DFT results

[PBEsol+SOC] scheelite-type scandium vanadate (space group I4₁/a, tetragonal), point defect Cd_V, 1/4 substitution: net spin magnetisation per cell = 0.999 Bohr magnetons, largest on-site spin moment = 0.555 Bohr magnetons, maximum magnitude of the site-projected orbital moment = 0.001 Bohr magnetons
[r²SCAN+SOC] TiHf2NbO8 (space group Pmm2), neutral O vacancy (site 6 of 8), 24-atom cell: electronic density of states near the Fermi level (within about 0.4 eV) = 0.233 states/eV per atom
[DFT (PBEsol)] tetragonal HfTi₂Ga₂(100) surface (space group P4/mbm, tetragonal), 7.2 Å slab: electron work function = 4.0 eV
[DFT (r2SCAN)] orthorhombic BaSrAl₄O₈ (space group Imm2, orthorhombic), point defect H_O (site 2 of 3), doped with 6.25% hydrogen: net spin magnetisation per cell = 1 Bohr magnetons, largest on-site spin moment = 0.065 Bohr magnetons
[PET-OMat-S (machine-learned potential)] tetragonal Sr₄Pd₆Zn₂Al₇Ga (space group I-42m, tetragonal): GH = 15.51 GPa, VRH-averaged elastic modulus E = 43.39 GPa, frequency of the highest optical mode at Γ in the computed cell = 266.5 cm⁻¹, enthalpy of mixing ΔH_mix from the P-4m2 end members Sr₂Pd₃ZnGa₄ and Sr₂Pd₃ZnAl₄ = 5.359 meV/atom, Hill-averaged Poisson ratio = 0.398, isotropic aggregate VP = 4.073 km/s
[DFT (PBEsol)] tetragonal CoNi₃Cu₄ (space group P4mm, tetragonal), neutral point defect Ni_Co, 32-atom supercell: electronic density of states near the Fermi level (within about 0.4 eV) = 0.913 states/eV per atom, spin polarisation near the Fermi level = -48.73 %, net spin magnetisation per cell = 10.47 Bohr magnetons, largest on-site spin moment = 1.697 Bohr magnetons
[DFT (PBEsol)] Ge5Si2C (space group Cmm2), neutral Si vacancy, 32-atom cell: electronic density of states near the Fermi level (within about 0.4 eV) = 0.275 states/eV per atom
[DFT (r2SCAN)] rhombohedral FeZnSn₂O₆ (space group R3, rhombohedral), point defect Ga_Fe, 1/4 substitution (remark: doubtful: the cells may differ in a second way, such as a distortion that only some of them made, so their differences needn't come from the stated change): substitutional energy = -1.0 eV
[SevenNet-l3i5 (machine-learned potential)] tetragonal Sc₄CNO₂ (space group I4/mmm, tetragonal), neutral point defect Va_O, 40 atoms per supercell, pure elements as reference: formation energy E_f = 6.7 eV
[DFT (r2SCAN)] orthorhombic Ta₂Nb₁₀Sn₃As (space group Pmmm, orthorhombic), point defect Pb_Sn (next to 10 Nb and 2 Ta), 1/6 substitution: substitutional energy = 1.1 eV
[HSE12s] orthorhombic FeGaGe(010) surface (space group Fddd, orthorhombic), 6.4 Å slab: calculated energy band gap = 0.0 eV
[PET-OMAD-S (machine-learned potential)] monoclinic SrTl₂As₂ (space group C2/m, monoclinic): mean atomic volume = 29 A^3/atom
[DFT (r2SCAN)] tetragonal cerium disulfide(100) surface (space group P4/nmm, tetragonal), 16.0 Å slab: average nearest-neighbor distance = 2.754 Å, film thickness (nucleus to nucleus) = 16.99 Å, closest atom–atom distance = 2.585 Å
[vdW-DF2] tetragonal UNiSb₂(100) surface (space group P4/nmm, tetragonal), 8.6 Å slab: net spin moment = 0.5 μB/atom
[hybrid DFT (HSE06)] hexagonal LaZnSi (space group P6₃/mmc, hexagonal), point defect In_Zn, 1/12 substitution: substitutional energy = 0.2 eV
[DFT-LDA] tetragonal ZnAlGaSiAs₄ (space group I-4, tetragonal): K0 = 76 GPa
[r²SCAN+D4] Fr2AgInCl6 (space group Fm-3m), neutral Cl vacancy, 40-atom cell (remark: doubtful: the moment doesn't fit the electron count, so bands are partly filled on this k-mesh): net spin magnetisation per cell = 0.750 Bohr magnetons, largest on-site spin moment = 0.203 Bohr magnetons
[HISS] orthorhombic NaNpCO₅(100) surface (space group Pmn2₁, orthorhombic), 9.7 Å slab: E_vac − E_CBM = 2.1 eV
[r²SCAN+D3(BJ)] CdBr2 (space group R-3m), sheet, 4 layers: ionization potential (IP) = 7.6 eV
[DFT (PBEsol)] MoNi6Zn (space group P4/mmm): mean atomic volume = 11 A^3/atom
[DFT (PBEsol)] orthorhombic silicon disulfide (space group Pna2₁, orthorhombic): mean atomic volume = 21 A^3/atom [lab value: SiS2 (I-42d): volume = 21.34 Å³/atom (diffraction)]
[DFT (r2SCAN)] tetragonal CaFeNiAs₂ (space group I-4m2, tetragonal) (remark: not the ground state): mean atomic volume = 17 A^3/atom
[hybrid DFT (HSE06)] monoclinic Mn₂TiS₄(010) surface (space group Cm, monoclinic), 6.4 Å slab (remark: doubtful): E_vac − E_CBM = 5.1 eV
[hybrid DFT (HSE06)] monoclinic AlGa₃As₃Sb (space group Cm, monoclinic): formation energy = -0.4 eV atom⁻¹